First-principles data

* HfPtS₂Se₂ (P3m1), uniaxial strain ∥ [11̄00]: +2%, transverse dimensions constant: PBE0@PBE calculated smallest valence-to-conduction band gap at the same k-point 2.700 eV
* YCoP (P6₃/mmc): GGA-PBE net magnetic moment μ 0.07 μ_B/atom
* PdNi9Al2 (P4/mmm), -3% biaxial strain in the (001) plane, other dimensions held: DFT-LDA DOS near EF (about ±0.4 eV) 1.130 states/eV per atom, spin polarisation near the Fermi level -22.19 %, largest local magnetic moment (spin contribution) 0.347 Bohr magnetons
* trinickel tellurate (Ni₃TeO₆) (R3), (0001) plane strained biaxially by -3%, remaining dimensions unchanged: SCAN largest local magnetic moment (spin contribution) 1.660 Bohr magnetons [experimental value: unstrained Ni3TeO6 (R3): ordered moment = 2.03 μB (for Ni, neutron powder diffraction)]
* wurtzite magnesium telluride: GGA-PBEsol single-crystal elastic constant C33 56.20 GPa, single-crystal elastic constant C44 9.84 GPa, Poisson's ratio (Hill) 0.362, longitudinal wave velocity of the polycrystalline aggregate 3.688 km s⁻¹, isotropic aggregate VS 1.717 km s⁻¹, Debye temperature from elastic constants 178.7 K
* NbSiC₂ (P6₃mc): GGA-PBEsol atomic volume 12.1 Å³/atom
* TaNb (Cmmm), on the lattice of TaMo: r2SCAN meta-GGA bulk modulus K 248 GPa
* SnPtS₄, atomically thin sheet, uniaxially strained by +2% along a shortest lattice vector: GLLB-SC electron band mass 0.57 mₑ
* Ca₃Pb (Pm3̄m), -1.6% axial strain in the [001] direction: GGA-PBE (remark: doubtful) DOS near EF (about ±0.2 eV) 0.292 states/eV per atom
* NbMoReWS8 (Pmm2), -2% biaxial strain in the (010) plane: r2SCAN+D3(BJ) DOS near EF (about ±0.4 eV) 0.358 states/eV per atom, strain energy per atom 12.09 meV/atom, average in-plane stress (tensile positive) -5.258 GPa
* ReSeO₆ (P6/mmm): DFT-LDA (remark: doubtful) ΔHf -1.17 eV atom⁻¹
* platinum (Pt) (Fm3̄m): GGA-PBE ρ_calc 20.73 g/cc, mean nearest-neighbour distance 2.806 Å, cell parameter a 3.968 Å, average Pt-site bond length (12 nearest neighbors) 2.806 Å [experimental value: density = 21.5 g/cm³ (fc cubic, 293 K), a = 3.92 Å (cubic)]